Simulation summary

At the r²SCAN+D3(BJ) level, SiSbTe3 (R-3) shows a cell volume per atom of 32.3 A^3/atom.
At the DFT (LDA) level, Mo substituting for Si in SiN2 (Pa-3) (1 in 16) (remark: doubtful: it includes the strain energy of another functional's geometry) shows a ΔE_sub of 5.68 eV.
According to DFT-r2SCAN, a neutral Va_Ni center in Hf3Fe2Ni (P4/mmm) (supercell of 24 atoms) has a density of electronic states g(E) within roughly 0.4 eV on either side of the Fermi level of 0.634 states/eV per atom.
According to DFT-r2SCAN, the (100) surface of Ru2Si (C2/m) (4.9 Å film) has a density of electronic states g(E) within roughly 0.2 eV on either side of the Fermi level of 1.033 states/eV per atom.
According to DFT-r2SCAN, the (001) surface plane of CoNi2Sn4 (C2/m) (10.0 Å thick) has a density of electronic states g(E) within roughly 0.2 eV on either side of the Fermi level of 0.515 states/eV per atom.
At the DFT (LDA) level, a Se_S center in IrSF (R3m) (1-in-16 replacement) (remark: doubtful: it includes the strain energy of another functional's geometry) shows a ΔE_sub of 0.58 eV.
At the DFT (LDA) level, the (11-20) surface of YAgOSe (R-3m) (9.9 Å film) shows a valence band maximum below the vacuum level of 5.17 eV.
At the HSE12s level, the (110) surface plane of PdAuSn (I4mm) (10.0 Å thick) (remark: doubtful: it includes the strain energy of another functional's geometry) shows a surface formation energy of 0.50 J m⁻².
According to PET-OMAD-S (machine-learned potential), the (010) surface plane of Sn3Ge2Si (Cm) (6.4 Å slab, dangling bonds saturated with H) has an excess energy per unit surface area vs. the bulk and free H2 molecules of 0.374 J m⁻².
At the DFT-PBEsol level, TiCrAlC (P-6m2) shows a second-order elastic constant C33 of 310.6 GPa, a second-order elastic constant C44 of 132.3 GPa, a ν (Hill average) of 0.205, a polycrystalline longitudinal sound velocity of 8.403 km s⁻¹, a polycrystalline transverse sound velocity of 5.119 km s⁻¹ and an elastic-constant Debye temperature TD of 733.8 K.
At the DFT-r2SCAN level, V3GaN (Cmcm) shows a mass density of 6.670 g/cm^3, an average nearest-neighbor distance ⟨dNN⟩ of 2.106 angstrom, a lattice parameter a of 2.968 angstrom, a b of 10.13 angstrom, a c of 7.831 angstrom and a mean interatomic distance between nitrogen and its 6 nearest neighbouring atoms of 1.994 angstrom.
According to PET-OMat-S+D3(BJ) (machine-learned potential), Zn3Tl2Se6 (R3) has a formation energy from the elements of -0.41 eV atom⁻¹.
According to DFT-r2SCAN, Sr2Ca2S3O (Imm2) has a calculated VBM–CBM gap of 2.92 eV.
According to HSE03, SbAuF6 (P-1) has a calculated max. energy gap near EF of 2.894 eV and a calculated gap between the highest occupied and lowest unoccupied levels of 2.894 eV.
At the DFT-HSE06 level, the (100) surface plane of CaBiO2I (I4mm) (8.0 Å thick) shows an average nearest-neighbor distance ⟨dNN⟩ of 2.378 angstrom, a slab thickness between the outermost nuclei of 9.322 angstrom and a shortest nearest-neighbor distance of 2.049 angstrom.
According to optB88-vdW, a (100)-oriented film of SrIrNiSb2 (around 11 Å in thickness, indices relative to the ordered structure's axes) has a WF of 4.15 eV.
At the DFT (LDA) level, Se substituting for Te (next to 3 Hf) in a sheet of Hf3TiTe8 (1 in 24) (remark: doubtful) shows a WF of 5.14 eV.
According to DFT-r2SCAN, a neutral Va_Pd center in Mn2Pt9Pd (P4/mmm) (supercell of 48 atoms) has a density of electronic states g(E) within roughly 0.4 eV on either side of the Fermi level of 0.860 states/eV per atom, a spin polarization ratio near the Fermi energy of 6.32 % and a largest single-site spin moment (m_max) of 4.202 μ_B.
At the MACE-MPA-0 (machine-learned potential) level, Mo5WIr4Ni2 (Cm) shows a polycrystalline transverse sound velocity of 2.521 km s⁻¹ and an elastic-constant Debye temperature TD of 347.5 K.
According to EV93, the (11-20) surface plane of GdAl2Si2 (P-3m1) (6.3 Å thick) has a magnetization M of 1.43 μB/atom.
At the TASK level, a C_O center (site 1 of 3) in B-V2O5 (10% C doping) shows a net spin magnetization integrated over the cell of 2 μ_B and a largest single-site spin moment (m_max) of 0.756 μ_B.
According to DFT-r2SCAN, CaPt3Si (I4mm) has a density of electronic states g(E) within roughly 0.2 eV on either side of the Fermi level of 0.240 states/eV per atom.
At the DFT-r2SCAN level, the (100) surface plane of CoPt2Ni (I4/mmm) (5.7 Å thick) shows a magnetization M of 1.02 μB/atom.
At the DFT-PBEsol level, the (10-10) surface plane of Li3PrSb2 (P-3m1) (7.9 Å thick) shows an average nearest-neighbor distance ⟨dNN⟩ of 2.771 angstrom, a slab thickness between the outermost nuclei of 7.011 angstrom and a shortest nearest-neighbor distance of 2.647 angstrom.
According to DFT-PBEsol, a neutral Va_Hf center in SrHfB2C2 (P-3m1) (24-atom supercell, referenced to the pure elements) has a formation energy E_f of 1.82 eV.
According to DFT-PBEsol, a neutral O_i center in SrAg9Zn3 (C2/m) (supercell of 26 atoms) (remark: doubtful: it relaxed to a cell whose proportions differ from the given one's by over 8%) has a density of electronic states g(E) within roughly 0.4 eV on either side of the Fermi level of 0.309 states/eV per atom.
According to DFT-HSE06, RbNbCl6 (R-3m) has a lattice parameter a of 10.01 angstrom and a c of 8.743 angstrom.
According to PBEsol0, MgZn3O4 (Cmcm) has a calculated max. energy gap near EF of 3.812 eV and a calculated gap between the highest occupied and lowest unoccupied levels of 3.812 eV. When MgZn3O4 (alloy, P63mc) is measured, the band gap is 3.83 eV (film, optical absorption).
According to DFT-PBEsol, the (100) surface plane of CaFeSn3 (I4mm) (4.7 Å thick) has an average nearest-neighbor distance ⟨dNN⟩ of 2.672 angstrom, a slab thickness between the outermost nuclei of 3.606 angstrom and a shortest nearest-neighbor distance of 2.518 angstrom.
According to DFT-PBEsol, Ta4CoAl (P4/mcc) has a second-order elastic constant C33 of 386.0 GPa, a second-order elastic constant C44 of 95.10 GPa, a ν (Hill average) of 0.290, a polycrystalline longitudinal sound velocity of 4.903 km s⁻¹, a polycrystalline transverse sound velocity of 2.666 km s⁻¹ and an elastic-constant Debye temperature TD of 350.6 K.
At the v2-sregTM level, Cd substituting for Ag in Zr2AgIn (P4/mmm) (1 in 8) shows a density of electronic states g(E) within roughly 0.4 eV on either side of the Fermi level of 0.820 states/eV per atom.
At the N12-SX level, the (10-10) surface of 2H-CuAlO2 (P63/mmc) (12.3 Å film) shows an electron affinity (EA) of 2.29 eV.